First-principles data

| compound | space group | theory | remark | ΔH_f [eV/atom] | lab value |
|---|---|---|---|---|---|
| InAl2GaAs3Sb | P1 | vdW-DF-cx | doubtful: it includes the strain energy of another functional's geometry | -0.3 | - |
| In2GaAlO6 | R3 | LDA | doubtful: it includes the strain energy of another functional's geometry | -2.3 | - |
| Pt2Si3C3Sn2 | R3m | LDA | doubtful: it includes the strain energy of another functional's geometry | 0.1 | - |
| HfNbO4 | P2_1/c | PBEsol | - | -3.1 | - |
| Hg2Zn4Se3Te3 | P3m1 | LDA | - | -0.3 | - |
| Pb2CdCl6 | I4/mmm | PET-OMAD-S (machine-learned potential) | - | -1.0 | - |
| cubic ScPb2TaO6 | Fm-3m | RPBE | doubtful: it includes the strain energy of another functional's geometry | -2.2 | - |
| AgO2 | Cmcm | MACE-MPA-0 (machine-learned potential) | doubtful: it includes the strain energy of another functional's geometry | 0.2 | - |
| ZrSi2C3 | I-4m2 | r²SCAN | - | -0.1 | - |
| InGa2Sb3 | I-4m2 | PET-OMat-S (machine-learned potential) | - | -0.1 | - |
| T1-phase NaNbO3 | - | SevenNet-0 (machine-learned potential) | - | -2.4 | NaNbO3 (orthorhombic perovskite, Pbcm): formation enthalpy = -1299 kJ/mol (powder, 298 K, oxide melt solution calorimetry with thermochemical cycle) |
| Cu2HgSnS4 | Pmn2_1 | r²SCAN | - | -0.4 | - |
| Hf2PtNiSn2 | R3m | MACE-MPA-0 (machine-learned potential) | - | -0.8 | - |
| Pb2SeTe | Cm | PBE | doubtful: it includes the strain energy of another functional's geometry | -0.5 | - |
| MgAgZnSn | F-43m | PBEsol | - | 0.0 | - |
| InGa3O6 | R3 | SevenNet-0 (machine-learned potential) | - | -1.8 | - |
| Sr2TiPbO6 | P4/mmm | PBEsol | - | -2.4 | - |
| Ga4TeSeS2 | Ama2 | r²SCAN | - | -0.4 | - |
| CdMg6Se3Te4 | R3m | r²SCAN | - | -1.1 | - |
| CoRu3Si8 | Pm-3m | PBE | - | -0.3 | - |
| PdPt3 | Pm-3m | rSCAN | doubtful: it includes the strain energy of another functional's geometry | 0.0 | - |
| SrSc2HfO6 | R32 | MACE-MPA-0 (machine-learned potential) | - | -3.4 | - |
| Al4TeSe2S | P3m1 | PBE+D3(BJ) | - | -0.6 | - |
| SiC | P-6m2 | r²SCAN | doubtful: it includes the strain energy of another functional's geometry | 1.1 | SiC (phase not stated): formation enthalpy = -15 kcal/mol (298 K) |